Computed values

Calculations on InYBa$_2$Se$_5$ (Cmc2$_1$) (based on the r²SCAN-rVV10 crystal structure) with CAM-B3LYP yield a computed minimum direct band gap of 4.56 eV. As measured, InYBa2Se5 (Cmc21) has a band gap of 2.31 eV (powder, diffuse reflectance).